Formula & Symmetry & Case & Theory & Remark & Result & expt. \\
\hline
TiNb2TaO8 & Pm, No. 6 & - & DFT-PBE & - & V/N 11.7 Å^3/atom & - \\
H2MnO2 & - & free-standing 2D crystal & DFT-r2SCAN & - & theoretical energy gap 0.89 eV & - \\
CoCu2 & P-3m1, No. 164 & - & DFT-PBE & - & near-Fermi-level density of states (DOS, window half-width ≈ 0.2 eV) 0.793 states/eV per atom; average vF 3.918 10⁵ m/s; spin polarization around the Fermi energy -59.34 %; maximum spin magnetic moment on a single atom 1.694 Bohr magnetons & - \\
In2GaAlAs3P & Cm & +2.4% biaxial strain in the (001) plane & DFT-PBEsol & - & total energy per atom referenced to zero strain 9.586 meV per atom; direction-averaged in-plane stress σip (positive for tension) 2.537 GPa & - \\
elemental silicon & I4/mmm, No. 139 & initial space group: Immm & MACE-MPA-0 (machine-learned potential) & - & ΔE vs. the cubic diamond phase 464.8 meV per atom & - \\
ordered Sn0.5Ge0.5 & P3m1, No. 156 & - & DFT-r2SCAN & - & elastic constant C44 27.65 GPa; VRH Poisson's ratio 0.254; empirical Vickers hardness estimate 4.678 GPa; polycrystalline longitudinal elastic wave velocity vl 4.136 km/s; transverse elastic wave velocity in the polycrystal 2.375 km/s; elastic Debye temperature θD 255.8 K & - \\
Cr3GeC & Cmcm, No. 63 & - & DFT-PBE & - & magnetic moment 0.00 μB/atom & - \\
NaLaTa2O6 & P4/mmm & -2% biaxial strain in the (110) plane & PET-OMAD-S (machine-learned potential) & - & total energy per atom referenced to zero strain 9.696 meV per atom; direction-averaged in-plane stress σip (positive for tension) -6.355 GPa & - \\
Pd4Co2Si3 & Amm2, No. 38 & FM spin arrangement & DFT-PBEsol & - & lattice parameter along the a axis 3.582 Å; b lattice parameter 10.32 Å; c-axis lattice parameter 6.243 Å; calculated density 9.032 g/cm^3; mean nearest-neighbor separation 2.339 Å & - \\
rock-salt LiCl & Fm-3m & +3% biaxial strain in the (111) plane & DFT (LDA) & without LO-TO splitting & ω_max(Γ) 200 cm⁻¹ & LiCl (Fm-3m): highest zone-centre phonon 201 cm⁻¹ (film, far-infrared transmission) \\
zinc-blende aluminium antimonide & - & +3% isotropic strain within the (111) plane & GW (G0W0 from PBE) & - & theoretical minimum direct band gap 1.549 eV & unstrained AlSb (zincblende, F-43m): smallest direct gap 2.32 eV (77 K, optical) \\
LaAu & Cmcm & +1% biaxial strain in the (001) plane & DFT-PBEsol & - & V/N 26.8 Å^3/atom & - \\
MgHfTiO5 & Amm2 & -1% biaxial strain in the (100) plane & DFT-PBEsol & - & lattice parameter along the a axis 10.26 Å; b lattice parameter 3.818 Å; c-axis lattice parameter 9.895 Å; calculated density 5.668 g/cm^3; mean nearest-neighbor separation 1.942 Å; shortest Ti–neighbor distance in the first coordination shell 1.794 Å & - \\
Li4Sr & P63/mmc, No. 194 & - & DFT-PBE & - & theoretical energy gap 0.00 eV & - \\
Cu3Cd & Pmmm & - & DFT-PBEsol & - & theoretical energy gap 0.00 eV & - \\
BaSrZr2O6 & Fm-3m & - & LAK & doubtful & directional harmonic mean hole mass ⟨1/mh*⟩⁻¹ 1.283 m_0 & - \\